Simulation summary

Sr2PdCuP2 (P-6m2)
functional: MACE-MPA-0 (machine-learned potential)
remark: without LO-TO splitting
ω_max(Γ): 254 1/cm

Ti4Mo (R-3m)
functional: GGA-PBEsol
DOS near EF (about ±0.2 eV): 1.168 states/eV per atom
ħω_p (directional average): 3.454 eV
Drude plasma frequency for light polarized in the basal plane: 3.307 eV
c-axis unscreened plasma energy: 3.731 eV
direction-averaged ρλ: 12.13 10⁻¹⁶ Ω m²
basal-plane ρλ: 12.46 10⁻¹⁶ Ω m²

CsRbCa2Bi2 (P4mm)
functional: HSE06 hybrid DFT
calculated band gap: 1.46 eV

Zr2As (P-62m)
functional: r2SCAN meta-GGA
DOS near EF (about ±0.2 eV): 0.809 states/eV per atom

ScInGa2N4 (C2/m)
functional: vdW-DF-cx
calculated Eg (direct): 1.890 eV

SrZn2GeSi (I4mm)
functional: DFT-LDA
DOS near EF (about ±0.2 eV): 0.217 states/eV per atom

Pb7Sn3 (C2/m), +2% biaxial strain in the (001) plane
functional: DFT-LDA
DOS near EF (about ±0.2 eV): 0.493 states/eV per atom
average in-plane stress (σxx + σyy)/2 (tensile > 0): 1.540 GPa

tetragonal silicon(IV) sulfide
functional: SevenNet-0 (machine-learned potential)
atomic volume: 23.2 Å³/atom
lab value: volume = 21.34 Å³/atom (diffraction)

Sr2CdH6 (Fm-3m)
functional: evGW0@r2SCAN
calculated Eg (direct): 2.868 eV

aluminium monoselenide (R3m)
functional: SOGGA11-X
calculated Eg (direct): 4.710 eV

VMo2N3 (R32)
functional: HSE12
DOS near EF (about ±0.2 eV): 0.366 states/eV per atom

In2GaAlAs3P (Cm), -2% biaxial strain in the (001) plane
functional: MACE-MPA-0+D3(BJ) (machine-learned potential)
remark: without LO-TO splitting
ω_max(Γ): 355 1/cm

ScHf4Ti (Amm2)
functional: PET-OMat-S (machine-learned potential)
atomic volume: 21.7 Å³/atom

barium metatitanate (P21/m)
functional: GGA-PBEsol
polycrystalline shear modulus in the Voigt-Reuss-Hill approximation: 28.41 GPa
aggregate Young's modulus Y (VRH): 74.35 GPa
Poisson's ratio νH in the Hill approximation: 0.308
longitudinal wave velocity of the polycrystalline aggregate: 4.809 km/s
polycrystalline shear wave velocity: 2.531 km/s
lab value: BaTiO3 (P4mm): Young's modulus = 110 GPa, Poisson's ratio = 0.34 (296 K), longitudinal speed of sound = 5.64 km/s, transverse speed of sound = 3.03 km/s (293 K, sample density 5.5 g/cm3); BaTiO3 (tetragonal, P4mm): shear modulus = 67 GPa (polycrystal, 293 K, isotropic average from single-crystal data)

B2NP (I-42d), at 1.5 GPa
functional: GFN1-xTB (tight binding)
atomic volume: 8.6 Å³/atom

Mg2Si2PSbAs2 (C2)
functional: r2SCAN meta-GGA
atomic volume: 24.2 Å³/atom

Pb2AlTaO6 (Pmm2)
functional: HSE06 hybrid DFT
calculated Eg (direct): 2.576 eV

BeAg2TiSe4 (I-42m)
functional: PBEsol+DMFT
maximum dynamically screened moment of a d shell in the paramagnetic state: 0.032 Bohr magnetons
instantaneous d-shell moment (maximum over sites): 1.484 Bohr magnetons

SrCa5O6 (C2/m), -1.5% biaxial strain in the (001) plane
functional: QSGW
calculated band gap: 7.21 eV

Ta2Zr2VN5 (P-6m2), on the lattice of Ta2Nb2VN5
functional: PBEsol+DMFT
maximum dynamically screened moment of a d shell in the paramagnetic state: 0.119 Bohr magnetons
instantaneous d-shell moment (maximum over sites): 1.683 Bohr magnetons
quasiparticle mass enhancement: 1.034

Cd4MgS4Se (R3m), +1.6% biaxial strain in the (11-20) plane
functional: GGA-PBEsol
energy relative to the unstrained structure: 3.479 meV per atom
average in-plane stress (σxx + σyy)/2 (tensile > 0): 1.404 GPa

CdO (Fm-3m)
functional: r2SCAN meta-GGA
a-axis length: 4.724 angstrom
crystal density: 8.088 g/cm³
average nearest-neighbor distance ⟨dNN⟩: 2.362 angstrom
shortest interatomic distance involving Cd: 2.362 angstrom
lab value: a = 4.7 Å, density = 8.15 g/cm³ (rock-salt)

CdTiRuIr (Imm2)
functional: LAK
DOS near EF (about ±0.4 eV): 0.731 states/eV per atom

Sn2Si (C2/m)
functional: r2SCAN meta-GGA
atomic volume: 29.5 Å³/atom